Computed values

1. K2PtC2 (space group No. 164): r2SCAN lattice constant a 5.134 Å, lattice constant c 5.198 Å, density 4.161 g/cm³, mean distance to the nearest neighbour 2.103 Å; vs experimental value: a = 5.094, c = 5.227 Å (4 K, neutron powder diffraction)
2. ordered In0.25Ga0.75N (space group No. 115): SevenNet-l3i5 (machine-learned potential) volume 12.8 Å³/atom
3. Hg2Bi (space group No. 191): LDA (remark: doubtful) density of states within about 0.2 eV of the Fermi level 0.488 states/eV per atom
4. Li2PdO2 (space group Immm), -1.5% uniaxial strain along [010]: r2SCAN+rVV10 energy relative to the unstrained cell 1.183 meV/atom, uniaxial stress, positive in tension -2.086 GPa
5. ordered Sc0.5Al0.5N (space group No. 166): PET-OMat-S (machine-learned potential) lowest optical phonon at the zone centre (negative if imaginary) 205.7 cm⁻¹
6. TaSnS2Se2, sheet: rSCAN calculated band gap 0.00 eV
7. ordered Sn0.75Si0.25O2 (space group No. 148): HSE06 calculated smallest direct gap 3.036 eV
8. Ruddlesden-Popper Sr2ZrO4 (space group No. 139), (001) biaxial strain, ε = -4.5%: GW (G₀W₀@PBE) calculated band gap 5.54 eV
9. Sn6S (space group P-31c): rev-vdW-DF2 density 6.723 g/cm³, mean distance to the nearest neighbour 2.867 Å, lattice constant a 6.292 Å, lattice constant c 10.73 Å, mean distance from the S site to its 6 nearest neighbours 2.867 Å
10. Al4PSb2As (space group Pmm2): PBE lowest optical phonon at the zone centre (negative if imaginary) 64.42 cm⁻¹
11. NbZrSi2O8 (space group No. 119), (110) biaxial strain, ε = -3%: PBEsol strain normal to the (110) plane 3.989 %
12. Rb2Te (space group No. 225), same cell size and shape as Rb2Se: r2SCAN lowest optical phonon at the zone centre (negative if imaginary) 90.57 cm⁻¹